Calculated properties

Q: What does PBEsol give for Ru2Rh3Co3 (P3m1) (ε_biax = +1% in the (0001) plane)?
A: The unit-cell edge length a is 2.661 Å, the c-axis lattice parameter is 16.56 Å, the D_calc is 11.24 g/cc, the average distance from each atom to its closest neighbor is 2.554 Å, the shortest bond length from Co to its first coordination sphere is 2.527 Å and the maximum first-shell bond length around cobalt is 2.661 Å.

Q: What does PBE give for Si4GeC3 (P-43m)?
A: The unit-cell edge length a is 4.685 Å, the D_calc is 3.569 g/cc, the average distance from each atom to its closest neighbor is 2.004 Å, the shortest bond length from C to its first coordination sphere is 1.974 Å and the maximum first-shell bond length around carbon is 1.974 Å.

Task: estimate the PBEsol result for a sheet of BiSbSeTe2.
Answer: unit-cell edge length a 4.208 Å, cell length b 7.307 Å, average distance from each atom to its closest neighbor 2.972 Å, thickness d from the bottommost to the topmost atom 7.131 Å, shortest bond length from Bi to its first coordination sphere 3.029 Å and maximum first-shell bond length around bismuth 3.056 Å

Task: estimate the PBE+D3(BJ) result for BiSb3SeTe5 (R3m).
Answer: unit-cell edge length a 4.259 Å, c-axis lattice parameter 59.29 Å, D_calc 6.907 g/cc, average distance from each atom to its closest neighbor 3.025 Å, shortest bond length from Te to its first coordination sphere 2.999 Å and maximum first-shell bond length around tellurium 3.226 Å

Task: estimate the PBE result for TiNbO4 (P-4m2) (P = 8 GPa).
Answer: unit-cell edge length a 3.448 Å, c-axis lattice parameter 5.065 Å, D_calc 5.645 g/cc, average distance from each atom to its closest neighbor 1.963 Å and mean bond length between the Ti site and its 4 nearest neighbours 1.964 Å

Task: estimate the PBE result for Ta4C3 (R3m).
Answer: unit-cell edge length a 3.131 Å, c-axis lattice parameter 30.77 Å, D_calc 14.49 g/cc and average distance from each atom to its closest neighbor 2.202 Å

Q: What does PBE give for MgSnZn2O4 (P-42m) (uniaxially strained by +1.6% along [001])?
A: The unit-cell edge length a is 4.828 Å, the c-axis lattice parameter is 4.827 Å, the D_calc is 4.986 g/cc, the average distance from each atom to its closest neighbor is 2.062 Å, the shortest bond length from Mg to its first coordination sphere is 2.028 Å and the maximum first-shell bond length around magnesium is 2.028 Å.

Experimentally, CoFe (wairauite, Pm-3m) at ambient pressure has a density of 8.23 g/cm³ (calculated from X-ray cell).
Q: What does PBEsol give for CoFe (Cmmm) (P = 6 GPa)?
A: The unit-cell edge length a is 2.764 Å, the cell length b is 3.958 Å, the c-axis lattice parameter is 3.926 Å, the D_calc is 8.875 g/cc and the average distance from each atom to its closest neighbor is 2.401 Å.

Task: estimate the PBE result for InGa2Al3N6 (Cm).
Answer: unit-cell edge length a 16.83 Å, cell length b 3.222 Å, c-axis lattice parameter 5.238 Å, D_calc 4.904 g/cc, average distance from each atom to its closest neighbor 1.929 Å and interaxial angle β in the conventional cell 90.21 deg

Task: estimate the PBE+U result for SbNi6PO12 (F-43m).
Answer: unit-cell edge length a 9.418 Å

Q: What does PBE+U give for TmEuPd2Ge4 (Immm)?
A: The unit-cell edge length a is 4.440 Å, the cell length b is 8.909 Å and the c-axis lattice parameter is 16.43 Å.

Measurements on unstrained RuAl2 (Fddd) find a density of 6.206 g/cm³ (X-ray).
Task: estimate the PBEsol result for RuAl2 (I4/mmm) (+1% biaxial strain in the (001) plane).
Answer: unit-cell edge length a 3.158 Å, c-axis lattice parameter 8.363 Å, D_calc 6.172 g/cc, average distance from each atom to its closest neighbor 2.604 Å, shortest bond length from Ru to its first coordination sphere 2.604 Å and maximum first-shell bond length around ruthenium 3.158 Å

Q: What does PBEsol give for a nanosheet of MoTe2?
A: The unit-cell edge length a is 3.491 Å, the average distance from each atom to its closest neighbor is 2.706 Å and the thickness d from the bottommost to the topmost atom is 3.611 Å.

Experiment gives BiSeBr (Pnma) a = 8.214, b = 4.108, c = 10.477 Å (powder XRD, on the paper's own axes) and a density of 6.94 g/cm³ (298 K, X-ray).
Q: What does PBE+D3(BJ) give for BiSeBr (Pnma)?
A: The unit-cell edge length a is 8.216 Å, the cell length b is 4.108 Å, the c-axis lattice parameter is 10.38 Å, the D_calc is 6.973 g/cc, the average distance from each atom to its closest neighbor is 2.863 Å and the shortest bond length from Br to its first coordination sphere is 3.073 Å.

Task: estimate the r2SCAN result for WMoIrPt (Pmm2) (-1% uniaxial strain along [001]).
Answer: unit-cell edge length a 2.763 Å, cell length b 4.479 Å, c-axis lattice parameter 4.831 Å, D_calc 18.53 g/cc, average distance from each atom to its closest neighbor 2.744 Å and shortest bond length from Mo to its first coordination sphere 2.740 Å

Q: What does PBE give for MnNiCl4 (Cmmm)?
A: The unit-cell edge length a is 8.237 Å, the cell length b is 8.340 Å, the c-axis lattice parameter is 3.621 Å, the D_calc is 3.410 g/cc, the average distance from each atom to its closest neighbor is 2.436 Å and the shortest bond length from Mn to its first coordination sphere is 2.474 Å.

Q: What does PBEsol give for Ni3Au3Sn2 (Pm) (ε_biax = +1% in the (001) plane)?
A: The unit-cell edge length a is 5.549 Å, the cell length b is 4.271 Å, the c-axis lattice parameter is 5.483 Å, the D_calc is 13.48 g/cc, the average distance from each atom to its closest neighbor is 2.612 Å and the shortest bond length from Sn to its first coordination sphere is 2.554 Å.

Q: What does PBEsol give for Sc2Y2AlN5 (R3m)?
A: The unit-cell edge length a is 3.232 Å, the c-axis lattice parameter is 39.28 Å, the D_calc is 5.114 g/cc, the average distance from each atom to its closest neighbor is 2.252 Å, the shortest bond length from N to its first coordination sphere is 2.166 Å and the maximum first-shell bond length around nitrogen is 2.363 Å.

Task: estimate the PBE result for CuPt-ordered InAlP2 (R3m).
Answer: unit-cell edge length a 4.049 Å, c-axis lattice parameter 19.88 Å, D_calc 3.597 g/cc and average distance from each atom to its closest neighbor 2.428 Å

Q: What does PBE give for Ga3Al2As3Sb2 (I-4m2)?
A: The unit-cell edge length a is 4.204 Å, the c-axis lattice parameter is 29.62 Å, the D_calc is 4.640 g/cc, the average distance from each atom to its closest neighbor is 2.547 Å, the shortest bond length from As to its first coordination sphere is 2.520 Å and the maximum first-shell bond length around arsenic is 2.524 Å.

Task: estimate the PBE result for SmCoIn (Pnma).
Answer: unit-cell edge length a 7.113 Å, cell length b 4.141 Å and c-axis lattice parameter 8.504 Å

Task: estimate the PBEsol result for CoNiSi4 (R-3m) (-0.8% biaxial strain in the (0001) plane).
Answer: unit-cell edge length a 3.739 Å, c-axis lattice parameter 37.24 Å, D_calc 5.081 g/cc, average distance from each atom to its closest neighbor 2.275 Å, shortest bond length from Co to its first coordination sphere 2.248 Å and maximum first-shell bond length around cobalt 2.309 Å

Task: estimate the PBE+D3(BJ) result for Sn2S3Se (P3m1).
Answer: unit-cell edge length a 3.710 Å, c-axis lattice parameter 11.72 Å, D_calc 4.903 g/cc, average distance from each atom to its closest neighbor 2.612 Å, shortest bond length from Se to its first coordination sphere 2.691 Å and maximum first-shell bond length around selenium 2.691 Å

Task: estimate the rev-vdW-DF2 result for LiAuTaCl6 (R3) (P = 1 GPa).
Answer: unit-cell edge length a 6.351 Å, c-axis lattice parameter 17.04 Å, D_calc 5.002 g/cc, average distance from each atom to its closest neighbor 2.420 Å, shortest bond length from Cl to its first coordination sphere 2.377 Å and maximum first-shell bond length around chlorine 2.603 Å